DFT results

Calculations on ordered InSb0.5As0.5 in No. 1 with DFT-HSE06 (remark: doubtful: it includes the strain energy of another functional's geometry) yield an E − E(Cm ordering) of 1.151 meV/atom. With PET-OMat-S (machine-learned potential), we obtain for Ta2In3 in P4/m a lowest Γ-point phonon frequency excluding acoustic modes (imaginary reported as negative) of 51.66 1/cm. Calculations on SiCO4 in No. 4 (biaxially strained by +2.4% in the (001) plane) with DFT-PBEsol yield an atomic volume of 10.3 Å³ per atom. With rev-vdW-DF2, we obtain for Al2B4N5P in No. 8 an atomic volume of 11.7 Å³ per atom. Calculations on ordered In0.5Ga0.5Sb in No. 156 with DFT-PBEsol yield a length of lattice vector a of 4.454 Å, a lattice constant c of 7.351 Å, a mass density of 5.628 g/cc and an average nearest-neighbor distance of 2.698 Å. Calculations on BaTi3O6 in P4/mmm with MACE-MPA-0 (machine-learned potential) yield an elastic constant C11 of 257.5 GPa, an elastic constant C12 of 167.2 GPa, an elastic constant C13 of 103.6 GPa, an elastic constant C33 of 283.2 GPa and an elastic constant C44 of -10.42 GPa. Calculations on ordered InSb0.25As0.75 in No. 215 with DFT (LDA) yield a theoretical Vickers hardness (H_v, empirical model) of 3.810 GPa, a speed of sound (longitudinal, polycrystalline) of 3.932 km s⁻¹, a polycrystalline shear wave velocity of 2.087 km s⁻¹ and a Debye temperature (elastic) of 226.3 K. Calculations on Ti2MoW3Al10 in No. 99 with DFT (LDA) yield a ΔH_f of -0.20 eV atom⁻¹. Calculations on an ultrathin sheet of gallium monotelluride (uniaxially strained in-plane by +3%, normal to a shortest lattice vector, remaining dimensions unchanged) with DFT-HSE06 yield an EA of 3.60 eV. With PBE+U, we obtain for NaMnGaF6 in No. 163 a largest on-site spin moment of 4.690 μB. With DFT-PBEsol, we obtain for La2ScBiO6 in No. 123 (at 3 GPa) a N(E) within ~0.2 eV of E_F of 0.449 states/eV per atom. With AM05, we obtain for In2GaAs3 in Imm2 (+6.75% shear strain between [001] and [100]) a strain energy per atom of 15.08 meV/atom and a tangential stress of 2.723 GPa. Calculations on Sr2TiSnO6 in No. 123 with DFT (LDA) yield a calculated smallest valence-to-conduction band gap at the same k-point of 2.993 eV. With DFT-PBE, we obtain for MgCdZnO3 in No. 156 (+0.75% uniaxial deformation along [1-100]) an average Poisson strain of -0.226 %. Calculations on Ta2VP3 in No. 174 with r2SCAN+rVV10 yield a ΔH_f of -0.37 eV atom⁻¹. Calculations on potassium fluoride in No. 225 (at 8 GPa) with DFT-r2SCAN yield an effective mass of electrons of 0.52 mₑ. With DFT-PBEsol, we obtain for VO2 in I4/mmm a magnetic moment per atom of 0.31 μ_B/atom. When unstrained La3TaO7 (orthorhombic weberite, Cmcm) is measured, the band gap is 4.6 eV. With HSE06@PBE, we obtain for La3TaO7 in No. 65 (biaxially strained by -1% in the (001) plane) a calculated smallest valence-to-conduction band gap at the same k-point of 5.493 eV. Calculations on WSnGe2O8 in P2/m with revTPSS yield a calculated energy gap of 0.00 eV. Calculations on Ba3HfTi2O9 in No. 99 (-1% uniaxial deformation along [001]) with r2SCAN+rVV10 (remark: doubtful) yield an effective mass of electrons of 0.70 mₑ. Calculations on ordered AlAs0.5Sb0.5 in No. 123 (at 2 GPa) with PET-OMAD-S (machine-learned potential) yield a lowest Γ-point phonon frequency excluding acoustic modes (imaginary reported as negative) of -67.83 1/cm. As measured, ZnGeN2 (Pna21) has a = 5.467, b = 6.446, c = 5.191 Å (powder XRD, on the paper's own axes). Calculations on β-NaFeO2-type zinc germanium dinitride with DFT-PBEsol yield a mass density of 6.093 g/cc, an average nearest-neighbor distance of 1.899 Å, a length of lattice vector a of 5.444 Å, a unit-cell parameter b of 6.409 Å, a lattice constant c of 5.187 Å and a min. NN distance for Zn of 2.018 Å. With r2SCAN+rVV10, we obtain for ordered Si0.75Ge0.25O2 in No. 47 (remark: doubtful: it includes the strain energy of another functional's geometry) a ΔH_f of -2.71 eV atom⁻¹. With PBE+U, we obtain for KCrMnO4 in No. 62 a ΔH_f of -2.02 eV atom⁻¹.